Computed values

LaY intermetallic (space group No. 160), (11-20) face, 7.4 Å film by PET-OMAD-S (machine-learned potential) → surface energy per unit area 0.77 J m⁻²
Bi<sub>2</sub>SnSe<sub>2</sub>Te<sub>2</sub> (space group No. 160), nanosheet, 1 layer by r2SCAN (remark: doubtful) → E<sub>vac</sub> − E<sub>VBM</sub> 4.56 eV
Mg3ZnO4 (space group Pm-3m), neutral O vacancy (next to 6 Mg), 32-atom cell by PBE → average outward displacement of the defect's nearest neighbors 0.019 angstrom, maximum host-atom displacement 0.019 angstrom
Na<sub>2</sub>Au<sub>2</sub>PbGe (sodium gold lead germanide) (space group No. 8) by r2SCAN (remark: doubtful: it includes the strain energy of another functional's geometry) → heat of formation -0.31 eV atom⁻¹
Si2CGe (space group Pmn21), (100) surface, 10.1 Å film by r2SCAN (remark: doubtful: it includes the strain energy of another functional's geometry) → surface energy per unit area 1.06 J m⁻²
Sn2Si3C2Ge3 (space group Cm), In substituting for Sn (3-fold site), 1 in 6 by LDA → ΔE<sub>sub</sub> -0.28 eV
stannite-type InZn<sub>2</sub>CuSe<sub>4</sub>, neutral Zn-site vacancy (V<sub>Zn</sub>), 32-atom cell, from the pure elements by PBE (remark: doubtful: it includes the strain energy of another functional's geometry) → ΔE<sub>f</sub> 1.63 eV
GaAl<sub>5</sub>As<sub>6</sub> (gallium aluminum arsenide) (space group No. 156), Zn substitutional on Al (Zn<sub>Al</sub>) (site 4 of 5), 1 in 15 by RPBE → computed largest eigenvalue gap in the neighborhood of the Fermi level 1.018 eV, computed highest occupied to lowest unoccupied eigenvalue gap 0.000 eV
CuPt-ordered AlInP<sub>2</sub> by HSE06@PBE → computed band gap 2.06 eV [observed: Al0.5In0.5P (alloy, F-43m): smallest direct gap = 2.69 eV (film, 5 K)]
beta-Si3N4 (space group P63/m), S substituting for N (site 1 of 2), 1 in 16 by PBE+D3(BJ) → computed largest eigenvalue gap in the neighborhood of the Fermi level 3.231 eV, computed highest occupied to lowest unoccupied eigenvalue gap 0.000 eV [observed: undoped Si3N4 (amorphous): band gap = 5.0 eV (298 K)]
Ti<sub>2</sub>BaAs<sub>2</sub>O (space group No. 123), neutral As interstitial (As<sub>i</sub>), 24-atom cell by PBE → D(E) averaged from about 0.4 eV below to about 0.4 eV above E<sub>F</sub> 0.482 states/eV per atom
B1 NaF by HSE06 → computed band gap 8.25 eV [observed: band gap = 12.0 eV (NaCl structure, approximate value)]